Computed values

crystal, space group, method, shear modulus (isotropic average) [GPa], polycrystalline Young's modulus E [GPa], orientation-averaged Poisson's ratio, stiffness matrix element C11 [GPa], stiffness matrix element C12 [GPa], stiffness matrix element C13 [GPa], expt.
L12 Zr3Al, -, vdW-DF3-opt2, 57.2, 145, 0.268, 153, 79.9, 79.9, Young's modulus = 135 GPa (L1_2)
KTP-type RbTiO(PO4), -, revPBE, 41.8, 104, 0.249, 121, 38.1, 41.4, -
europium iron garnet (Eu3Fe5O12), -, RPBE, 54.4, 141, 0.298, 189, 80.2, 80.2, "shear modulus = 74.5 GPa (garnet, 298 K, Hill average of single-crystal stiffnesses), Young's modulus = 192.6 GPa (garnet, 298 K, Hill average of single-crystal stiffnesses), Poisson's ratio = 0.293 (garnet, 298 K, Hill average of single-crystal stiffnesses), C11 = 251 GPa (garnet, single crystal, 300 K), C12 = 107 GPa (ultrasonic velocities)"
CaPtO3, "Cmcm, No. 63", rVV10, 70.2, 183, 0.300, 325, 92.1, 63.3, -
orthorhombic ZnSb, "Pbca, No. 61", LDA, 34.9, 88.0, 0.263, 108, 37.6, 38.7, "shear modulus = 30.6 GPa (polycrystal, 295 K, from ultrasonic speeds and density), Young's modulus = 80.6 GPa (single crystal, 300 K, Hill average of ultrasonic elastic constants), Poisson's ratio = 0.253 (single crystal, 300 K, Hill average of ultrasonic elastic constants)"
C15 NbCr2, -, vdW-DF2, 48.8, 136, 0.390, 258, 178, 178, "shear modulus = 81.7 GPa (experiment quoted from Thoma et al. 1997), Young's modulus = 220 GPa (Laves), Poisson's ratio = 0.32 (experiment quoted from Thoma et al. 1997)"
alpha-Ti3SiC2, -, RPBE, 134, 320, 0.196, 348, 84.8, 93.8, "shear modulus = 144 GPa (polycrystal, 298 K, resonant ultrasound spectroscopy), Young's modulus = 322 GPa, Poisson's ratio = 0.192 (polycrystal, 298 K, resonant ultrasound spectroscopy)"
pseudobrookite MgTi2O5, -, GGA-PBEsol, 74.2, 195, 0.311, 318, 154, 108, Young's modulus = 250 GPa (298 K)